Computed values

| crystal | space group | system | experiment | theory | remark | result |
|---|---|---|---|---|---|---|
| Zr₂Sn | P6₃/mmc | - | - | optB88-vdW | - | atomic volume 22.1 Å^3/atom |
| In5Al3Sb8 | Cm | - | - | vdW-DF-cx | doubtful: the gap is so narrow that the bands may be inverted | effective mass of electrons 0.02 m_0 |
| NiAs-type TiS | - | - | - | vdW-DF3-opt1 | doubtful: the average over energy may be far from the value at the Fermi level itself, and can even change the other way | mean density of states in a window of roughly ±0.2 eV centred on E_F 0.589 states/eV per atom |
| Nb₅Co | P2/m | - | - | HSE06 | - | calculated VBM–CBM gap 0.00 eV |
| Hf₃Se₂ | I4/mmm | uniaxial ε_[110] = +1.5%, ε_⊥ = 0 | - | r2SCAN-L | - | mean density of states in a window of roughly ±0.2 eV centred on E_F 0.314 states/eV per atom |
| LaFeMoC2 | I-4m2 | - | - | RPA@r2SCAN | - | mixing energy relative to LaFe₂C₂ and LaMo₂C₂ in the I4/mmm structure 24.60 meV atom⁻¹ |
| InS | Pnnm | - | volume = 23.29 Å³/atom (diffraction) | PBEsol | - | atomic volume 23.1 Å^3/atom |
| BaLuO₂Cl | P4mm | - | - | DD-r2SCANH | - | calculated VBM–CBM gap 5.95 eV |
| Pd₂GeSi | Pmc2₁ | - | - | PBEsol | - | wavenumber of the lowest-lying optical phonon at the Brillouin zone centre (negative if imaginary) 93.25 cm^-1; electron-phonon interaction constant lambda 0.299; electronic mean free path ℓ at room temperature 10.75 nm |
| Ti4Pt4Ge3Si | Amm2 | - | - | rev-vdW-DF2 | - | reciprocal of the direction-averaged inverse hole effective mass 0.682 m_0 |
| BaSr₂Pb₃S₆ | C2/m | at the lattice parameters of BaCa₂Pb₃S₆ | - | PBEsol | - | calculated VBM–CBM gap 1.62 eV |
| Ga₄NPSbAs | I-4 | - | - | mBJ | - | reciprocal of the direction-averaged inverse hole effective mass 0.346 m_0 |
| Al₄P₂AsSb | R3m | +1.5% (0001) biaxial strain | - | PET-OMAD-S (machine-learned potential) | - | atomic volume 23.5 Å^3/atom |
| α-quartz GeO2 | P3121 | +1.5% biaxial strain in the (0001) plane | unstrained GeO2 (P3221): volume = 13.53 Å³/atom (diffraction) | HSE06 | - | atomic volume 14.4 Å^3/atom |
| Cr₂Ga | I4/mmm | - | - | GAM | - | wavenumber of the lowest-lying optical phonon at the Brillouin zone centre (negative if imaginary) 243.7 cm^-1 |
| CdZn₂S₃ | I-4m2 | -1.5% (001) biaxial strain | - | DSH | - | calculated minimum direct band gap 3.222 eV |